Formula & Space group & Case & Method & Remark & Highest-frequency Γ mode without LO–TO splitting [cm-1] & experiment \\
\hline
Ta2Se & P4/nmm & - & HSE06+D3(BJ) & without LO-TO splitting & 231 & - \\
BiNaRbKF$_{6}$ & F-43m, No. 216 & - & HSE06 & without LO-TO splitting & 480 & - \\
MgNb$_{2}$Sc & P4/mmm, No. 123 & - & PBEsol & without LO-TO splitting & 327 & - \\
ScYCS & P-6m2, No. 187 & - & PET-OMAD-S (machine-learned potential) & without LO-TO splitting & 552 & - \\
Zn$_{2}$Cu$_{4}$SiGeS$_{8}$ & Pm, No. 6 & - & r2SCAN & without LO-TO splitting & 504 & - \\
CdZnS2 & I-42d & - & r2SCAN & without LO-TO splitting & 316 & - \\
PbSi$_{5}$C$_{2}$ & Amm2, No. 38 & - & HSE06 & without LO-TO splitting & 767 & - \\
Ir$_{2}$RbAs$_{2}$ & I4/mmm, No. 139 & - & HSE06 & without LO-TO splitting & 268 & - \\
Pd$_{5}$ZnAs & P4/mmm, No. 123 & - & MACE-MPA-0 (machine-learned potential) & without LO-TO splitting & 217 & - \\
Te$_{2}$P$_{2}$S & R-3m, No. 166 & - & BEEF-vdW & without LO-TO splitting & 325 & - \\
Ba$_{3}$SiO & Imma, No. 74 & - & MACE-MPA-0 (machine-learned potential) & without LO-TO splitting & 273 & - \\
3R delafossite CuYO$_{2}$ & - & - & PBEsol & without LO-TO splitting & 675 & - \\
PbLaKSeTe2 & Cmcm & on the lattice of PbLaAgSeTe2 & PBEsol & without LO-TO splitting & 217 & - \\
BiSbTe$_{5}$ & Cm, No. 8 & -3% axial strain in the [010] direction & LDA & without LO-TO splitting & 171 & - \\
BaIr2Cu & R3m & -1.2% biaxial strain in the (0001) plane & r2SCAN & without LO-TO splitting & 232 & - \\
AlCdBa & I4/mmm, No. 139 & constrained to the BaMgAl lattice & PBEsol & without LO-TO splitting & 221 & - \\
XA-type CoFe$_{2}$Si & - & biaxial ε$_{∥}$ = -0.75%, (001) plane & PBEsol & without LO-TO splitting & 345 & - \\
zinc-blende boron monophosphide & - & -1% axial strain in the [110] direction & BLYP & without LO-TO splitting & 788 & unstrained BP (zinc blende, F-43m): highest zone-centre phonon 794 cm⁻¹ (300 K, Raman scattering) \\
MgInTi$_{4}$C$_{2}$ & P-6m2, No. 187 & - & PBEsol & without LO-TO splitting & 648 & - \\
Zn$_{2}$Be$_{3}$SeTe$_{4}$ & R3m, No. 160 & -0.75% axial strain in the [11-20] direction & PBEsol & without LO-TO splitting & 522 & - \\
wurtzite magnesium telluride & P6$_{3}$mc, No. 186 & biaxial ε$_{∥}$ = +1.5%, (0001) plane & PET-OMAD-S+D3(BJ) (machine-learned potential) & without LO-TO splitting & 261 & - \\
Heusler SnPd$_{2}$Hf & - & biaxial ε$_{∥}$ = +1.6%, (001) plane & PBEsol & without LO-TO splitting & 156 & - \\
AtCl$_{3}$ & Cmc2$_{1}$, No. 36 & +1.8% [100]/[001] shear strain & PET-MAD-S 1.6+D3(BJ) (machine-learned potential) & doubtful: it relaxed to a cell whose proportions differ from the given one's by over 8%; without LO-TO splitting & 304 & - \\
MoLuN$_{3}$ & Cmcm, No. 63 & - & PBEsol & without LO-TO splitting & 915 & - \\